Simulation summary

Hf2GaC (P63/mmc), Zn substituting for Ga, 1 in 8; optB88-vdW (remark: doubtful: it includes the strain energy of another functional's geometry); substitution energy E_sub: 0.86 eV
hexagonal ZnCo3 (P-6m2, #187), (11-20) slab, 5.0 Å thick layer; GGA-PBEsol; WF: 4.48 eV
tetragonal Mo2Ta3 (P4/mmm, #123); r²SCAN+D3(BJ); density of states within about 0.4 eV of the Fermi energy: 0.860 states/eV per atom
ScTiIrNi (F-43m), (110) surface, 6.6 Å film; HISS+SOC; density of states within about 0.2 eV of the Fermi energy: 0.547 states/eV per atom
NbPd2, (110) film, about 9 Å thick, with Ta for the outermost Nb; HSE06 hybrid DFT; WF: 4.80 eV
In4Ga3P7 (R3m), Si substituting for P (site 7 of 7), 1 in 21; r2SCAN meta-GGA; cell parameter a: 4.032 Å; cell parameter along the c axis: 69.90 Å; average distance from the impurity site to the 4 nearest atoms: 2.534 Å; per-atom volume change ΔV/V0: 0.258 %
monoclinic FeRb2I4 (P2_1, #4), bromine replacing iodine (site 1 of 4), site fraction 1/16; r2SCAN meta-GGA; cell parameter a: 7.831 Å; length of lattice vector b: 8.233 Å; cell parameter along the c axis: 10.22 Å; mean distance between the dopant and the closest atom: 2.441 Å; per-atom volume change ΔV/V0: -1.229 %
hexagonal close-packed elemental barium; GGA-PBEsol; volume per atom: 58.3 Å^3/atom; vs experiment: Ba (Im-3m): volume 62.50 Å³/atom (5 K, diffraction)
hexagonal Ti3C2Si (P6_3/mmc, #194), niobium replacing silicon, site fraction 1/8; HSE06 hybrid DFT; substitution energy E_sub: 2.25 eV
tetragonal Li3NbO4 (trilithium niobate) (I4/mmm, #139), (100) slab, 4.1 Å thick layer; r²SCAN+D3(BJ); VBM depth below vacuum: 6.15 eV
rhombohedral ordered PbS0.5Te0.5 (R-3m, #166), neutral lead antisite on the tellurium site, supercell size: 32 atoms; r2SCAN meta-GGA; average nearest-neighbor outward relaxation at the defect site: 0.006 Å; max. displacement of host atoms: 0.068 Å
hexagonal SnInSc4C2 (P-6m2, #187), lanthanum replacing scandium (site 1 of 2), site fraction 1/16; r2SCAN meta-GGA; density of states within about 0.4 eV of the Fermi energy: 0.392 states/eV per atom
triclinic MgTiO3 (magnesium titanium trioxide) (P-1, #2), (001) slab, 10.1 Å thick layer; sX-LDA; VBM depth below vacuum: 8.45 eV
hexagonal Fe3ZrB2 (P6/mmm, #191), gallium replacing boron, site fraction 1/12; MACE-MPA-0 (machine-learned potential); substitution energy E_sub: 1.62 eV
hexagonal Zn3Cu2Au3 (P-62m, #189), palladium replacing gold, site fraction 1/9; GGA-PBEsol; density of states within about 0.4 eV of the Fermi energy: 0.311 states/eV per atom
orthorhombic NiSeO3 (nickel(II) selenite) (Pnma, #62), (100) slab, 11.7 Å thick layer; HISS (remark: not the ground state); VBM depth below vacuum: 8.28 eV